{"formula": "SrSbBr(100) slab", "sg": "Fdd2", "case": "6.2 Å film", "xc": "PBE", "remark": "doubtful: it includes the strain energy of another functional's geometry", "surface energy [J/m2]": -0.4}
{"formula": "zinc metastannate(001) slab", "sg": "C2/m", "case": "7.5 Å film", "xc": "PBE", "calculated band gap [eV]": 1.8, "experimental value": "bulk ZnSnO3 (R-3): optical gap 3.7 eV (at an unstated temperature, by optical absorption)"}
{"formula": "YScN2", "sg": "Pmmn", "case": "neutral oxygen in an interstitial position (O_i), 32-atom cell", "xc": "r2SCAN", "largest shift of a host atom [Å]": 0.497}
{"formula": "InAl3Sb4", "sg": "Pmm2", "xc": "PBE", "volume [Å³/atom]": 32}
{"formula": "δ-tungsten mononitride(11-20) slab", "case": "14.3 Å film", "xc": "WC", "remark": "doubtful: it includes the strain energy of another functional's geometry", "surface energy [J/m2]": 2.2}
{"formula": "full-Heusler NbFe2Al(110) slab", "case": "10.5 Å film", "xc": "PBEsol", "remark": "doubtful: it includes the strain energy of another functional's geometry", "surface energy [J/m2]": 2.9}
{"formula": "Cr2GaC MAX phase", "sg": "P63/mmc", "case": "(11-20) surface, 4.3 Å film", "xc": "PET-MAD-S 1.6 (machine-learned potential)", "surface energy [J/m2]": 2.5}
{"formula": "In2GaAlN4", "sg": "I-4", "case": "neutral In-on-Al antisite, under +1.5% of biaxial strain in the (001) plane, 32-atom cell", "xc": "PBE+D3", "calculated widest gap near the Fermi level [eV]": 0.721, "calculated gap between filled and empty levels [eV]": 0.721}
{"formula": "Ga3AlP2As2(010) slab", "sg": "Cm", "case": "9.9 Å film", "xc": "HSE06@PBE", "calculated smallest direct gap [eV]": 1.868}
{"formula": "alpha-quartz GeO2", "sg": "P3221", "case": "(0001) surface, 5.7 Å film", "xc": "r2SCAN", "surface energy [J/m2]": 1.9}
{"formula": "Pb5S3SeTe(11-20) slab", "sg": "R3m", "case": "4.3 Å film", "xc": "PW91", "electron affinity [eV]": 3.1}
{"formula": "Y5Si3", "sg": "P6_3/mcm", "case": "substitutional bismuth impurity at the silicon site (Bi_Si), 16.7% Bi", "xc": "r2SCAN", "lattice constant a [Å]": 8.558, "lattice constant c [Å]": 6.408, "mean distance from the doped site to its 11 nearest neighbours [Å]": 3.302, "change in volume per atom [%]": 2.790}